First-principles data

- RuNiSi2 in P21, -1.6% uniaxial strain along [001]: MACE-MPA-0+D3(BJ) (machine-learned potential) strain energy per atom 2.225 meV/atom, uniaxial stress (+ tensile, − compressive) -3.844 GPa
- 3C-SiC: r²SCAN (remark: doubtful: it includes the strain energy of another functional's geometry) total-energy difference E − E_R3m 0.12 meV/atom
- GaAlB2N4 in R3m, No. 160: PET-OMAD-S (machine-learned potential) lowest zone-center optical phonon frequency (negative if imaginary) 130.1 cm⁻¹
- SnO2 (tin oxide) in P42/nmc, No. 137: r2SCAN+SOC (remark: without LO-TO splitting) highest phonon wavenumber at q = 0 (without LO–TO splitting) 736 cm⁻¹ [experiment: SnO2 (rutile, P42/mnm): highest zone-centre phonon 779.5 cm⁻¹ (powder, 80 K, Raman spectroscopy)]
- Li4NbO4 (lithium niobium oxide) in I4/m, No. 87, +1.5% biaxial strain in the (001) plane: GGA-PBEsol (remark: doubtful: the k-mesh, or the interpolation on it, may be too coarse) density of states N(E) averaged over approximately EF ± 0.2 eV 0.030 states/eV per atom
- intermetallic Fe2Co3Ni3 in P4mm, No. 99, +1.5% biaxial strain in the (110) plane: GGA-PBEsol strain perpendicular to the (110) plane -0.942 %
- BiSbS3, 2D slab, on the lattice of BiSbSe3: r²SCAN (remark: doubtful) CBM depth below vacuum 5.61 eV
- ScCu2GaO4 (scandium copper gallium oxide) in P-3m1, No. 164: HSE calculated energy gap 2.52 eV
- HS in P63mc, No. 186: r2SCAN+rVV10 density of states N(E) averaged over approximately EF ± 0.2 eV 0.450 states/eV per atom, average vF 6.448 10⁵ m/s, total-energy difference E − E_P41212 431.3 meV/atom
- TaVMoO8 in Cm, +1% uniaxial strain along [001]: r²SCAN volume 13.4 A^3/atom
- Cu2Bi2Cr2O9 (copper bismuth chromium oxide) in P21/c, No. 14: PBE+U volume 14.8 A^3/atom
- CrMnPSb in P3m1: GGA-PBE calculated energy gap 0.00 eV
- Cd2Zn2S3Se in P3m1, No. 156: r2SCAN+rVV10 (remark: without LO-TO splitting) highest phonon wavenumber at q = 0 (without LO–TO splitting) 342 cm⁻¹
- CuZnS2 (copper zinc sulfide) in P-6m2, No. 187: r2SCAN+D3(BJ) (remark: doubtful: it includes the strain energy of another functional's geometry) formation energy from the elements -0.42 eV atom⁻¹
- WC-type VN in P-6m2, No. 187: GGA-PBE (remark: doubtful) density of states N(E) averaged over approximately EF ± 0.2 eV 0.159 states/eV per atom
- hexagonal InGaO3 in P63/mmc, No. 194: GW (G0W0 from PBE) calculated smallest direct gap 3.152 eV [experiment: InGaO3 (β-Ga2O3 type, C2/m): band gap 3.3 eV (approximate)]
- PbLaScO4 (lead lanthanum scandium oxide) in I4mm, No. 107, +3% uniaxial strain along [001], other dimensions held: GGA-PBE calculated smallest direct gap 1.971 eV
- GaTe (gallium telluride), 2D slab, -2.4% biaxial strain in its plane: GGA-PBEsol lowest zone-center optical phonon frequency (negative if imaginary) 44.75 cm⁻¹
- intermetallic Ru3Cu2NiAl6 in Cmmm, No. 65: TPSS (remark: doubtful: it includes the strain energy of another functional's geometry) formation energy from the elements -0.58 eV atom⁻¹
- θ-TaN in P-6m2, No. 187, -1.5% biaxial strain in the (0001) plane: GGA-PBE density of states N(E) averaged over approximately EF ± 0.2 eV 0.032 states/eV per atom, strain energy per atom 12.56 meV/atom, average in-plane normal stress (+ tensile, − compressive) -12.78 GPa
- WP in F-43m: TPSS (remark: doubtful: it includes the strain energy of another functional's geometry) energy relative to the WC-type phase 1084 meV/atom
- cubic TiO2 in Fm-3m, No. 225: GGA-PBE volume 9.4 A^3/atom [experiment: TiO2 (P42/mnm): volume 10.41 Å³/atom (diffraction)]
- Ge2SbGaTe5 in P3m1, No. 156: r2SCAN+rVV10 (remark: doubtful: it includes the strain energy of another functional's geometry) formation energy from the elements -0.10 eV atom⁻¹
- GaAlNP in R3m, No. 160, at 5 GPa: PET-OMat-S (machine-learned potential) lowest zone-center optical phonon frequency (negative if imaginary) 114.9 cm⁻¹
- VMn3O8 (vanadium manganese oxide) in Pmmm, No. 47, +1% biaxial strain in the (010) plane: GGA-PBE longest center-to-vertex distance in the O coordination polyhedron 1.958 angstrom, strain perpendicular to the (010) plane -0.343 %
- ZrO2 in Pca21, -1.5% uniaxial strain along [010]: GGA-PBE calculated energy gap 3.80 eV [experiment: unstrained ZrO2 (phase not stated): band gap 5.8 eV (indirect)]
- LaYGa2O6 (lanthanum yttrium gallium oxide) in P4/mmm, No. 123, at 3 GPa: HSE06@PBE calculated smallest direct gap 4.921 eV
- AgFeZr2F11 (silver iron zirconium fluoride) in C2/m, No. 12: r²SCAN calculated Eg sampled on the k-grid (possibly larger than the full-zone gap, set to 0 when less than 0.1 eV) 0.00 eV
- TiNbSi4 (titanium niobium silicide) in Amm2, No. 38: LAK (remark: doubtful: it includes the strain energy of another functional's geometry) formation energy from the elements -0.37 eV atom⁻¹
- YAgSe2 (yttrium silver selenide) in P212121, No. 19: LDA calculated energy gap 1.12 eV
- PbTiO3 (lead titanium oxide) in R3m, No. 160: GW (G0W0 from PBE) calculated energy gap 3.63 eV
- Ga2Al2GeO8 in Cm, No. 8, +0.8% biaxial strain in the (001) plane: GGA-PBE strain energy per atom 1.251 meV/atom, average in-plane normal stress (+ tensile, − compressive) 2.618 GPa